Crystal; Symmetry; Functional; Volume [Å³ per atom]; observed
BaRh2Ge4S6; Pbca; r2SCAN meta-GGA; 20.0; volume = 19.70 Å³/atom (293 K, diffraction)